Crystal	Symmetry	System	Functional	Remark	Result	lab value
brucite-type H<sub>2</sub>FeO<sub>2</sub>	-	atomically thin sheet, number of layers: 1	LDA+U	doubtful: the run may have ended in a false, metastable or unconverged electronic or spin state	electron work function 1.8 eV	-
W6Mo	C2/m	(110) surface, 8.7 Å film	GGA-PBEsol	-	electronic DOS in a window of about ±0.2 eV centered on the Fermi energy 0.783 states/eV per atom	-
Ga2AsI	Cm	-	r²SCAN+D3(BJ)	-	electronic DOS in a window of about ±0.4 eV centered on the Fermi energy 0.141 states/eV per atom	-
Co<sub>6</sub>Pd	C2/m, #12	(100) facet, d<sub>slab</sub> = 7.8 Å	GGA-PBEsol	-	surface energy per unit area 3.0 J/m2	-
Au3TaS2Te2	Cmm2	Mo substituting for Ta, under -0.8% of biaxial strain in the (010) plane (on the ordered crystal's own axes), 1 in 4	r2SCAN meta-GGA	doubtful: it includes the strain energy of another functional's geometry	energy of substitution 2.2 eV	-
InGaZnO4	R3m	(11-20) surface, 5.0 Å film	GGA-PBEsol	-	average distance from each atom to its closest neighbor 1.936 Å; vertical distance between the film's topmost and bottommost nuclei 3.554 Å; min. internuclear distance 1.839 Å	-
Zr3NbMoWN6	Cm, No. 8	-	optB88-vdW	-	electronic DOS in a window of about ±0.4 eV centered on the Fermi energy 0.363 states/eV per atom; enthalpy of mixing ΔH<sub>mix</sub> from the Cm end members Zr<sub>3</sub>NbMo<sub>2</sub>N<sub>6</sub> and Zr<sub>3</sub>NbW<sub>2</sub>N<sub>6</sub> 9.719 meV per atom	-
Ga2AlAsSb2	Imm2	-	GGA-PBE	-	Voigt–Reuss–Hill shear modulus 31.33 GPa; VRH-averaged elastic modulus E 77.88 GPa; ν<sub>VRH</sub> 0.243; estimated Vickers hardness (empirical correlation) 4.731 GPa; speed of sound (longitudinal, polycrystalline) 4.374 km/s; transverse wave speed c<sub>T</sub> in a polycrystalline solid 2.549 km/s	-
tungsten mononitride	P6<sub>3</sub>mc, #186	-	GGA-PBE	doubtful: it includes the strain energy of another functional's geometry	formation energy per atom 0.0 eV atom⁻¹	WN (δ, WC-type, P-6m2): formation enthalpy = -24.5 kJ/mol, or -0.127 eV/atom (298 K)
antifluorite magnesium stannide	Fm-3m, #225	neutral Mg vacancy (V<sub>Mg</sub>), 24-site supercell	GGA-PBEsol	-	electronic DOS in a window of about ±0.4 eV centered on the Fermi energy 0.249 states/eV per atom	-
L10 iron platinum	-	-	GGA-PBE	-	electronic DOS in a window of about ±0.2 eV centered on the Fermi energy 0.622 states/eV per atom; mean Fermi speed 5.363 10⁵ m/s; spin polarisation near the Fermi level -40.47 %; maximum spin magnetic moment on a single atom 2.893 Bohr magnetons	ordered moment = 2.8 μB (for Fe, by neutron diffraction, on a bulk sample)
NiPtAs<sub>4</sub>	P2<sub>1</sub>/c, #14	-	PET-OMat-S (machine-learned potential)	-	bulk modulus 125 GPa	-
In<sub>4</sub>Ga<sub>4</sub>P<sub>2</sub>SbAs<sub>5</sub>	Fmm2, #42	-	GGA-PBE	-	mean bond length at the Sb site for 4-fold coordination 2.718 Å	-
MgZn<sub>5</sub>O<sub>6</sub>	P31m, #157	-	MACE-MPA-0 (machine-learned potential)	-	minimum optical phonon frequency ω<sub>min</sub> at the Γ point (imaginary modes negative) 98.88 cm^-1	-
cadmoselite (cadmium selenide)	-	(11-20) facet, d<sub>slab</sub> = 6.4 Å	HSE06@PBE	-	ionisation energy 6.4 eV	CdSe (P63mc): ionisation energy = 6.6 eV (photoemission threshold)
Zn<sub>5</sub>Se<sub>4</sub>Te	R3m, #160	(11-20) facet, d<sub>slab</sub> = 4.0 Å	SCAN	-	electron affinity 3.0 eV	-